When CrRhNi₂ (No. 22) (+2.4% biaxial strain parallel to (001)) is calculated with mBEEF, the density of states within about 0.4 eV of the Fermi energy is 0.996 states/eV per atom, the electron spin polarization in an energy window around EF is -19.20 % and the maximum local spin moment is 3.029 μ_B. When cubic double perovskite BYNO is calculated with HSE06@PBE, the calculated lowest direct band-gap energy E_dir is 4.913 eV. Experimentally, it has a band gap of 3.8 eV (powder, diffuse reflectance). We ran GGA-PBEsol on MgZn6Te7 (R3m) (+2.25% biaxial strain in the (11-20) plane) and found that its calculated band gap is 1.0 eV. When U2Pd2Sn (P4/mbm) is calculated with GGA-PBEsol, the E_f is -0.1 eV atom⁻¹. When Cu4Sb4Se3STe4 (Pm) (-3% biaxial strain in the (001) plane, other dimensions held) is calculated with HSE06+D3(BJ), the calculated lowest direct band-gap energy E_dir is 1.027 eV. When semseyite (Pb₉Sb₈S₂₁) is calculated with r²SCAN, the mean atomic volume is 27 A^3/atom. When Pb9Sb8S21 (C2/c) is measured, the volume is 25.10 Å³/atom (diffraction). When Ti₄PbSiC₂ (No. 187) is calculated with GGA-PBEsol, the density of states within about 0.2 eV of the Fermi energy is 0.406 states/eV per atom, the polycrystalline shear modulus in the Voigt-Reuss-Hill approximation is 105.0 GPa, the VRH-averaged elastic modulus E is 256.8 GPa, the C11 is 294.3 GPa, the C12 is 82.69 GPa and the C13 is 87.01 GPa. We ran MACE-MPA-0 (machine-learned potential) on B1 niobium monocarbide (+1.6% biaxial strain parallel to (110)) and found that its E_strain is 10.51 meV/atom and its direction-averaged in-plane stress σip (positive for tension) is 8.993 GPa.